DFT results

* monoclinic HfTa3Si2Ge2 [Pm, monoclinic]: optB86b-vdW density of states N(E) averaged over approximately EF ± 0.2 eV 0.572 states/eV per atom
* trigonal AgAlTe2 [P-3m1, trigonal], biaxially strained by -1.5% in the (0001) plane: PBEsol density of states N(E) averaged over approximately EF ± 0.2 eV 0.188 states/eV per atom, mean magnitude of the group velocity on the Fermi surface 5.258 10⁵ m/s, elastic strain energy 2.862 meV atom⁻¹, mean in-plane stress (negative in compression) -1.284 GPa
* WMo4 [Fmmm], -1% biaxial strain in the (001) plane: PBE density of states N(E) averaged over approximately EF ± 0.2 eV 0.603 states/eV per atom, elastic strain energy 4.909 meV atom⁻¹, mean in-plane stress (negative in compression) -4.767 GPa
* cubic MgPd [Pm-3m, cubic], keeping the MgAu lattice: PBEsol density of states N(E) averaged over approximately EF ± 0.2 eV 0.476 states/eV per atom, mean magnitude of the group velocity on the Fermi surface 7.884 10⁵ m/s
* monoclinic ordered Hf0.5Zr0.5VSi2 [Pm, monoclinic], keeping the HfZrTi2Si4 lattice: PBEsol density of states N(E) averaged over approximately EF ± 0.2 eV 0.667 states/eV per atom
* fcc Au: PBEsol density of states N(E) averaged over approximately EF ± 0.2 eV 0.283 states/eV per atom, mean magnitude of the group velocity on the Fermi surface 13.39 10⁵ m/s, unscreened plasma energy averaged over polarisation directions 8.944 eV, ⟨ρλ⟩ (orientational average) 8.345 10⁻¹⁶ Ω m²; vs measured: plasma energy 9.03 eV (Drude fit by eye to infrared optical constants)
* hexagonal Ta2MoN3 [P-6, hexagonal]: WC density of states N(E) averaged over approximately EF ± 0.2 eV 0.437 states/eV per atom
* tetragonal Cu2TlSe2 [I4/mmm, tetragonal], biaxially strained by +1.2% in the (100) plane: LDA (VWN) density of states N(E) averaged over approximately EF ± 0.2 eV 0.443 states/eV per atom